DFT results

ZrHf3O8 (space group C222), -1% biaxial strain in the (010) plane by PBEsol -> volume 13.8 Å³/atom
A15 Ti₃Au, (001)-plane biaxial strain: +0.8% by r²SCAN -> volume 16.6 Å³/atom [experiment: unstrained Ti3Au (Pm-3n): volume = 16.54 Å³/atom (diffraction)]
ordered Sn₀.₅Si₀.₂₅Ge₀.₂₅Se₂ (space group P-1), under 2 GPa pressure by PBEsol -> volume 23.4 Å³/atom
ordered Mg₀.₅Zn₀.₅O (space group Cm) by rigid-ion Morse (force field) -> volume 11.8 Å³/atom